Calculated properties

B3LYP gives SSeTe2Zn4 in P3m1, No. 156 a computed lowest direct bandgap of 1.583 eV.

r2SCAN+D3(BJ) gives AlB<sub>4</sub>N<sub>3</sub>As<sub>2</sub> in Cm, No. 8 (pressure: 3 GPa) a computed lowest direct bandgap of 1.353 eV.

GW (G₀W₀@PBE) predicts that cubic boron nitride has a computed lowest direct bandgap of 11.17 eV. Experiment gives BN (hexagonal (h-BN), P63/mmc) a smallest direct gap of 6.4 eV (film, 300 K, photocurrent spectroscopy).

HSE06 hybrid DFT gives In4GaP5 in I-4m2 a computed lowest direct bandgap of 1.351 eV. In experiments on Ga0.2In0.8P (alloy, F-43m), the band gap is 1.54 eV (single crystal, 300 K, direct, absorption).

revPBE predicts that LaScO3 in P3m1 (at 4 GPa) has a computed lowest direct bandgap of 3.875 eV. In experiments on LaScO3 (Pnma) at ambient pressure, the band gap is 6.0 eV (onset of optical conductivity).

HSEsol predicts that Sc2Ga2AlN5 in I-4m2 has a computed lowest direct bandgap of 3.409 eV.

HSE06@PBE predicts that CuPt-ordered GaP<sub>0.5</sub>As<sub>0.5</sub> in R3m, No. 160 has a computed lowest direct bandgap of 1.802 eV. In experiments on GaP0.5As0.5 (alloy, F-43m), the smallest direct gap is 2.04 eV (polycrystal, 1e+17 carriers per cm³, 300 K, electroreflectance).

DFT (PBEsol) gives Ba2ScGaO4F2 in I4/mmm (+1% biaxial strain in the (110) plane) a computed lowest direct bandgap of 3.383 eV.

r2SCAN meta-GGA gives SnO2 in C2221 a computed lowest direct bandgap of 2.833 eV. In experiments on SnO2 (rutile, P42/mnm), the band gap is 3.7 eV (0 K).

GW (G₀W₀@PBE) predicts that MgZnO2 in P3m1 (-2% biaxial strain in the (0001) plane) has a computed lowest direct bandgap of 3.456 eV. Experimentally, MgZnO2 (alloy, P63mc) has a band gap of 4.5 eV (film).

r2SCAN meta-GGA predicts that ZrSi2N4 in Pm (-1.2% uniaxial strain along [010]) has a computed lowest direct bandgap of 2.550 eV.

HSE06@PBE predicts that HgZnS2 in P63mc has a computed lowest direct bandgap of 1.360 eV.

mBJ predicts that Li4NaF5 in I4/mmm (+3.38% shear strain between [001] and [100]) has a computed lowest direct bandgap of 11.50 eV.

SCAN predicts that B3 beryllium selenide has a computed lowest direct bandgap of 5.020 eV. In the lab, it shows a smallest direct gap of 5.5 eV (zincblende, direct gap at zone centre).

HSE06 hybrid DFT gives Pb<sub>2</sub>Hg<sub>3</sub>SeTe<sub>4</sub> in Imm2, No. 44 (+2.4% [001]/[100] shear strain) a computed lowest direct bandgap of 1.223 eV.

PBE+SOC predicts that ordered Cd<sub>0.5</sub>Zn<sub>0.5</sub>Te in P3m1, No. 156 ((0001) in-plane biaxial strain of +1.5%) has a computed lowest direct bandgap of 0.544 eV.